Calculated properties

| Compound | Symmetry | Functional | Result | measured |
|---|---|---|---|---|
| LuRbS2 | No. 164 | r2SCAN+rVV10 | magnetic moment 0.00 μB/atom | - |
| CsFeF3 | C2/m | r2SCAN+rVV10 | magnetic moment 0.40 μB/atom | CsFeF3 (6H, P63/mmc): saturation moment per atom 0.262 μB |
| TlCs2SbCl6 | No. 225 | r2SCAN meta-GGA | computed band gap 1.74 eV | - |
| SbAsO4 | P21/m | HSE06 hybrid DFT | volume 16.3 Å³/atom | volume 14.65 Å³/atom (diffraction) |
| CoCs3Cl5 | No. 140 | DFT (PBE) | volume 36.4 Å³/atom | volume 33.17 Å³/atom (10 K, diffraction) |
| FeNaK2O2 | No. 129 | r2SCAN meta-GGA | volume 19.9 Å³/atom | - |
| ZrNi4Si2 | P42/mnm | r2SCAN meta-GGA | mismatch between the filled Ni d states and palladium's 0.40 eV | - |
| CdMn4Li2P4 | No. 16 | r2SCAN meta-GGA | magnetic moment 0.00 μB/atom | - |
| FePbO2F | No. 99 | r2SCAN+U | largest atomic moment 3.86 μB; magnetisation 0.00 T; lead of parallel spins over the best other order -207 meV per magnetic atom | - |
| C3H2N2S | No. 1 | r2SCAN+D4 | density 1.39 g/cm³; energy above competing phases 383 meV/atom | - |
| CuCaO2 | No. 63 | r2SCAN meta-GGA | lead of parallel spins over the best other order -101.1 meV per magnetic atom | - |
| Ru2CaO6 | No. 44 | r2SCAN+rVV10 | formation energy -1.56 eV/atom | - |